Computed values

| Compound | Space group | Case | Theory | Remark | net magnetization [μB per atom] | expt. |
|---|---|---|---|---|---|---|
| pyrochlore Lu2V2O7 | - | under 2 GPa | HSE | - | 0.18 | Lu2V2O7 (pyrochlore, Fd-3m) at ambient pressure: saturation moment per atom 0.169 μB (4.2 K) |
| Ni-Pt compound NiPt | Pmma, No. 51 | under 3 GPa | GGA-PBEsol | - | 0.49 | Ni0.5Pt0.5 (alloy, Fm-3m) at ambient pressure: saturation moment per atom 0.22 μB (average moment per atom) |
| Ir-Co-Ni compound Ir2Co7Ni | P3m1, No. 156 | under 20 GPa | GGA-PBEsol | - | 1.09 | - |
| V-Fe-Rh-Pt compound VFeRhPt | Pmmm, No. 47 | under 12 GPa | OFR2 | doubtful | 0.42 | - |
| Hg-Fe-Rh-Al compound HgFeRh4Al2 | P4/mmm, No. 123 | - | LDA | - | 0.55 | - |
| Fe-Ni compound FeNi5 | Cmmm, No. 65 | - | GGA-PBEsol | - | 0.96 | - |
| calcium lanthanum ruthenium oxide Ca2LaRuO6 | P-1, No. 2 | - | PBEsol+SOC | - | 0.30 | - |
| Ta-Cr-Al compound TaCr4Al3 | P4/mmm, No. 123 | - | r²SCAN | - | 1.18 | - |
| IrCr2PO8 | Cmmm | - | HSE | doubtful | 0.33 | - |
| BaFeGeO6 | P312, No. 149 | constrained to the BaRuGeO6 lattice | rSCAN | - | 0.22 | - |
| MnPt2Ni3 | Pmmm | at 4 GPa | GGA-PBEsol | doubtful: two programs disagree under PBEsol | 0.70 | - |
| GdCuSTe | R-3m, No. 166 | under uniaxial strain of +1% in the [0001] direction, other dimensions fixed | GGA-PBEsol | - | 1.75 | - |
| Mn4GeC2As | P-6m2, No. 187 | - | vdW-DF2 | - | 0.92 | - |
| Ce2S2Cl5 | Cmmm, No. 65 | - | GGA-PBEsol | - | 0.10 | - |
| MnFeCo3Ni3 | Cccm | - | r²SCAN | - | 1.74 | - |
| yttrium uranium oxide YUO4 | P4/mmm, No. 123 | (001)-plane biaxial strain: +1.6% | HSE | - | 0.17 | - |